DFT results

2H-SnS2 (space group P-3m1), -3% biaxial strain in the (0001) plane
functional: PBEsol on HSE06 bands with spin–orbit coupling
direction-averaged μe at 300 K: 75.61 cm²/(V s)
electron mobility (strain-plane average, 300 K): 85.01 cm²/(V s)
μe at 300 K (⊥ strained plane): 56.83 cm²/(V s)
directionally averaged hole mobility at 300 K: 36.17 cm²/(V s)
average hole mobility in the strained plane at 300 K: 48.55 cm²/(V s)
μh,⊥ (⊥ to strained plane, T = 300 K): 11.43 cm²/(V s)
experiment: unstrained SnS2 (P-3m1): electron mobility = 51.5 cm²/(V s) (295 K, Hall mobility, highest value in a review's table)

AlInScN3 (space group P3m1), +1% uniaxial strain along [0001]
functional: PBEsol on HSE06 bands with spin–orbit coupling
direction-averaged μe at 300 K: 180.9 cm²/(V s)
μe along the stress axis at 300 K: 172.9 cm²/(V s)
average μe perpendicular to the stress direction at T = 300 K: 184.9 cm²/(V s)
directionally averaged hole mobility at 300 K: 61.37 cm²/(V s)
300 K mobility of holes in the loading direction: 88.25 cm²/(V s)
300 K mobility of holes averaged over directions perpendicular to the stress: 47.92 cm²/(V s)

AlSb (space group F-43m), +3% biaxial strain in the (001) plane
functional: PBEsol on HSE06 bands with spin–orbit coupling
direction-averaged μe at 300 K: 568.5 cm²/(V s)
electron mobility (strain-plane average, 300 K): 744.8 cm²/(V s)
μe at 300 K (⊥ strained plane): 215.8 cm²/(V s)
directionally averaged hole mobility at 300 K: 1376 cm²/(V s)
average hole mobility in the strained plane at 300 K: 1051 cm²/(V s)
μh,⊥ (⊥ to strained plane, T = 300 K): 2025 cm²/(V s)
experiment: unstrained AlSb (F-43m): electron mobility = 200 cm²/(V s) (295 K, Hall mobility); unstrained AlSb (cubic, F-43m): hole mobility = 420 cm²/(V s) (300 K)

AlBAs2 (space group P-4m2), -1% biaxial strain in the (001) plane
functional: PBEsol on HSE06 bands with spin–orbit coupling
remark: doubtful
direction-averaged μe at 300 K: 224.2 cm²/(V s)
electron mobility (strain-plane average, 300 K): 186.5 cm²/(V s)
μe at 300 K (⊥ strained plane): 299.4 cm²/(V s)
directionally averaged hole mobility at 300 K: 945.7 cm²/(V s)
μh,⊥ (⊥ to strained plane, T = 300 K): 859.9 cm²/(V s)

w-BN
functional: PBEsol on HSE06 bands with spin–orbit coupling
direction-averaged μe at 300 K: 2228 cm²/(V s)
basal-plane electron mobility at 300 K: 2051 cm²/(V s)
c-axis component of the electron mobility tensor at 300 K: 2580 cm²/(V s)
directionally averaged hole mobility at 300 K: 460.5 cm²/(V s)
basal-plane hole mobility at 300 K: 524.2 cm²/(V s)
out-of-plane (c-axis) hole mobility at 300 K: 333.2 cm²/(V s)
experiment: BN (cubic, F-43m): electron mobility = 200 cm²/(V s) (300 K), hole mobility = 500 cm²/(V s) (300 K), hole mobility = 500 cm²/(V s) (5e+18 carriers per cm³, Hall mobility, p-type); BN (zincblende, F-43m): electron mobility = 200 cm²/(V s) (n-type, highest achieved, donor density 6e16 cm-3)

cubic InP (space group F-43m)
functional: PBEsol on HSE06 bands with spin–orbit coupling
direction-averaged μe at 300 K: 3701 cm²/(V s)
directionally averaged hole mobility at 300 K: 166.5 cm²/(V s)
experiment: electron mobility = 5400 cm²/(V s) (300 K, handbook's upper value for pure samples), hole mobility = 150 cm²/(V s) (295 K)

antifluorite Na2Se, at 1 GPa
functional: PBEsol on HSE06 bands with spin–orbit coupling
direction-averaged μe at 300 K: 117.3 cm²/(V s)

wurtzite ZnS (space group P6_3mc), +1.5% biaxial strain in the (0001) plane
functional: PBEsol on HSE06 bands with spin–orbit coupling
direction-averaged μe at 300 K: 431.0 cm²/(V s)
electron mobility (strain-plane average, 300 K): 431.4 cm²/(V s)
μe at 300 K (⊥ strained plane): 430.3 cm²/(V s)
directionally averaged hole mobility at 300 K: 42.93 cm²/(V s)
average hole mobility in the strained plane at 300 K: 34.69 cm²/(V s)
μh,⊥ (⊥ to strained plane, T = 300 K): 59.41 cm²/(V s)
experiment: unstrained ZnS (phase not stated): hole mobility = 10 cm²/(V s) (single crystal, 300 K); unstrained ZnS (sphalerite, F-43m): electron mobility = 180 cm²/(V s) (298 K)